With BLYP, we obtain for Co3NiSi8 [Cmmm] a calculated band gap of 0.00 eV.
With PBEsol, we obtain for AlAsGa2N2 [P3m1, no. 156] a formation energy of -0.31 eV per atom.
Experimentally, CuBr (F-43m) has a volume of 23.09 Å³/atom (diffraction). With PBE+D3(BJ), we obtain for copper monobromide-IV a volume of 20.7 Å³ per atom.
Calculations on alpha-zirconium [P63/mmc, no. 194] with MACE-MPA-0 (machine-learned potential) yield a lowest optical phonon at the zone centre (negative if imaginary) of 63.62 cm⁻¹.